DFT results

PbBaNCl (Pmm2, no. 25), under 1.5 GPa
functional: DFT (r2SCAN)
cell parameter a: 3.750 Å
unit cell dimension b: 5.628 Å
c-axis lattice parameter: 4.980 Å
mass density: 6.225 g cm⁻³
mean nearest-neighbour distance: 2.593 Å
distance from lead to the closest atom in its first coordination shell: 2.312 Å

Be4FeGe (F-43m)
functional: DFT (r2SCAN)
cell parameter a: 5.936 Å
mass density: 5.226 g cm⁻³
mean nearest-neighbour distance: 2.207 Å

Bi9Cd4Sr9 (Pbam, no. 55), (010) plane strained biaxially by +2%
functional: DFT (r2SCAN)
cell parameter a: 13.62 Å
unit cell dimension b: 23.22 Å
c-axis lattice parameter: 5.010 Å
mass density: 6.536 g cm⁻³
mean nearest-neighbour distance: 3.173 Å
distance from cadmium to the closest atom in its first coordination shell: 2.922 Å
experiment: unstrained Bi9Cd4Sr9 (Ca9Mn4Bi9 type, Pbam): density = 6.8 g/cm³ (X-ray diffraction)

In2GeS4 (I-4m2), at 2 GPa
functional: DFT (r2SCAN)
cell parameter a: 5.347 Å
c-axis lattice parameter: 10.26 Å
mass density: 4.873 g cm⁻³
mean nearest-neighbour distance: 2.548 Å
distance from germanium to the closest atom in its first coordination shell: 2.578 Å
maximum distance from Ge to its first-shell neighbors: 2.674 Å

ordered Mg0.5Zn0.25Hg0.25Se (Cm, no. 8), +2% [100] uniaxial strain
functional: hybrid DFT (HSE06)
cell parameter a: 14.25 Å
unit cell dimension b: 4.195 Å
c-axis lattice parameter: 7.204 Å
mass density: 4.951 g cm⁻³
mean nearest-neighbour distance: 2.543 Å
distance from selenium to the closest atom in its first coordination shell: 2.490 Å

PtPdSn4 (P4/mmm)
functional: DFT (r2SCAN)
cell parameter a: 4.583 Å
c-axis lattice parameter: 6.507 Å
mass density: 9.434 g cm⁻³
mean nearest-neighbour distance: 2.810 Å

Ti2Ta2Se7Te (Pm), -3% biaxial strain in the (001) plane
functional: r²SCAN+D3(BJ)
cell parameter a: 5.943 Å
unit cell dimension b: 3.421 Å
c-axis lattice parameter: 12.79 Å
mass density: 7.263 g cm⁻³
mean nearest-neighbour distance: 2.560 Å
distance from tantalum to the closest atom in its first coordination shell: 2.573 Å

CsAlTe2 (Ama2)
functional: hybrid DFT (HSE06)
cell parameter a: 6.696 Å
unit cell dimension b: 14.08 Å
c-axis lattice parameter: 8.147 Å
mass density: 3.590 g cm⁻³
mean nearest-neighbour distance: 2.933 Å

Ru3CoAl4 (I4/mmm)
functional: DFT (r2SCAN)
cell parameter a: 4.163 Å
c-axis lattice parameter: 11.83 Å
mass density: 7.614 g cm⁻³
mean nearest-neighbour distance: 2.544 Å
distance from aluminum to the closest atom in its first coordination shell: 2.537 Å
maximum distance from Al to its first-shell neighbors: 3.016 Å

CuAg2PO4 (P1, no. 1)
functional: hybrid DFT (HSE06)
cell parameter a: 4.939 Å
unit cell dimension b: 4.923 Å
c-axis lattice parameter: 5.481 Å
mass density: 5.846 g cm⁻³
mean nearest-neighbour distance: 1.782 Å
distance from silver to the closest atom in its first coordination shell: 2.323 Å

ordered Hf0.25Zr0.5Ti0.25Te2 (P2/m, no. 10)
functional: r²SCAN+D3(BJ)
cell parameter a: 6.798 Å
unit cell dimension b: 3.932 Å
c-axis lattice parameter: 13.37 Å
mass density: 6.645 g cm⁻³
mean nearest-neighbour distance: 2.851 Å
β (conventional cell): 90.05 deg

TaS2, sheet
functional: DFT (r2SCAN)
cell parameter a: 3.338 Å
mean nearest-neighbour distance: 2.473 Å
thickness excluding van der Waals radii: 3.100 Å
distance from tantalum to the closest atom in its first coordination shell: 2.473 Å
maximum distance from Ta to its first-shell neighbors: 2.473 Å

ZrSe2O6 (P-3m1, no. 164), (0001) plane strained biaxially by -3%
functional: r²SCAN+D3(BJ)
cell parameter a: 5.393 Å
c-axis lattice parameter: 5.539 Å
mass density: 4.108 g cm⁻³
mean nearest-neighbour distance: 1.720 Å
distance from oxygen to the closest atom in its first coordination shell: 1.679 Å
maximum distance from O to its first-shell neighbors: 1.679 Å
experiment: unstrained ZrSe2O6 (phase not stated): density = 4.3 g/cm³

Co3K2RbF9 (P1, no. 1)
functional: PBE+U
cell parameter a: 5.923 Å
unit cell dimension b: 5.925 Å
c-axis lattice parameter: 14.59 Å

NbTiBa2O6 (P4/mmm, no. 123)
functional: DFT (r2SCAN)
cell parameter a: 4.054 Å
c-axis lattice parameter: 8.097 Å
mass density: 6.382 g cm⁻³
mean nearest-neighbour distance: 2.182 Å
distance from oxygen to the closest atom in its first coordination shell: 2.023 Å
maximum distance from O to its first-shell neighbors: 2.027 Å

ordered Zr0.5Ti0.5Te2 (P2/m, no. 10), (100) plane strained biaxially by -1.2%
functional: r²SCAN+D3(BJ)
cell parameter a: 6.644 Å
unit cell dimension b: 3.840 Å
c-axis lattice parameter: 6.657 Å
mass density: 6.349 g cm⁻³
mean nearest-neighbour distance: 2.798 Å
distance from zirconium to the closest atom in its first coordination shell: 2.861 Å
experiment: Zr0.5Ti0.5Te2 (P2/m): c = 6.55 Å (X-ray diffraction, on the paper's own axes)

Pt3CoLa2Ge4 (P-4m2, no. 115), spin-restricted
functional: DFT (PBEsol)
cell parameter a: 4.279 Å
c-axis lattice parameter: 10.12 Å
mass density: 10.87 g cm⁻³
mean nearest-neighbour distance: 2.643 Å

A15 Ti3Ir (Pm-3n)
functional: DFT (r2SCAN)
cell parameter a: 4.995 Å
mass density: 8.947 g cm⁻³
mean nearest-neighbour distance: 2.571 Å
shortest Ir–X distance (X any atom): 2.793 Å
experiment: a = 5.009 Å (A15)

InAgSe2 (R-3m, no. 166), +1% [11-20] uniaxial strain
functional: DFT (r2SCAN)
cell parameter a: 3.966 Å
c-axis lattice parameter: 19.82 Å
mass density: 6.977 g cm⁻³
average Poisson strain: -0.317 %
experiment: InAgSe2 (α-NaFeO2 type, R-3m): a = 3.947, c = 19.884 Å (300 K, metastable high-pressure phase at 1 bar); unstrained InAgSe2 (chalcopyrite, I-42d): density = 5.82 g/cm³ (298 K)

Zr3Pd4In2 (P-3m1), at 6 GPa
functional: DFT (r2SCAN)
cell parameter a: 4.588 Å
c-axis lattice parameter: 8.698 Å
mass density: 9.728 g cm⁻³
mean nearest-neighbour distance: 2.732 Å
distance from zirconium to the closest atom in its first coordination shell: 2.740 Å
maximum distance from Zr to its first-shell neighbors: 3.380 Å

YScAlIn3Te6 (C2), C2 order with 53% unlike pairs
functional: DFT (r2SCAN)
cell parameter a: 7.813 Å
unit cell dimension b: 13.47 Å
c-axis lattice parameter: 7.642 Å
mass density: 5.661 g cm⁻³
mean nearest-neighbour distance: 2.958 Å

HgSnPb3Te5 (R3m, no. 160)
functional: DFT (PBEsol)
cell parameter a: 4.495 Å
c-axis lattice parameter: 54.19 Å
mass density: 8.293 g cm⁻³
mean nearest-neighbour distance: 3.143 Å

TaW4Cr4 (I4/mmm), at 12 GPa
functional: DFT (r2SCAN)
cell parameter a: 9.031 Å
c-axis lattice parameter: 3.015 Å
mass density: 15.18 g cm⁻³
mean nearest-neighbour distance: 2.565 Å
distance from chromium to the closest atom in its first coordination shell: 2.534 Å
maximum distance from Cr to its first-shell neighbors: 3.075 Å

ZnPb2Ge2O7 (P-421m, no. 113), under 6 GPa
functional: DFT (r2SCAN)
cell parameter a: 8.041 Å
c-axis lattice parameter: 5.290 Å
mass density: 7.157 g cm⁻³
mean nearest-neighbour distance: 1.851 Å
distance from oxygen to the closest atom in its first coordination shell: 1.717 Å
maximum distance from O to its first-shell neighbors: 1.930 Å